Computed values

NaTc3As2 (C2/m) | DFT (r2SCAN) | volume per atom 18.1 Å³/atom
ordered CdSe₀.₂₅S₀.₇₅ (R3m) | hybrid DFT (HSE06) | volume per atom 26.3 Å³/atom
LiZr₃In₄ (P4/mmm) | DFT-PBEsol | volume per atom 20.3 Å³/atom
K₃Sr₃Zn (Imm2) | DFT (r2SCAN) | volume per atom 57.3 Å³/atom
ordered Hg₀.₂Cd₀.₈S (R3m) | hybrid DFT (HSE06) | volume per atom 25.6 Å³/atom
LaZrSbO6 (P312) | PBE0 | volume per atom 14.4 Å³/atom
K2W2O7 (P21/c) | r²SCANh | volume per atom 14.5 Å³/atom [experiment: volume 14.36 Å³/atom (diffraction)]
Li₂CuCoO₄ (Imma) | DFT (r2SCAN) | volume per atom 8.2 Å³/atom
CuIn₂PSe₂ (I4̄m2) | hybrid DFT (HSE06) | volume per atom 25.2 Å³/atom
BiMoO₄ (Pnna) | vdW-DF3-opt2 | volume per atom 13.5 Å³/atom
CaTeO4 (Pbcn) | r²SCANh | volume per atom 13.7 Å³/atom [experiment: CaTeO4 (Pna21): volume 16.87 Å³/atom (293 K, diffraction)]
Sc₂Ni₃Si (R3̄m) | DFT (r2SCAN) | volume per atom 13.6 Å³/atom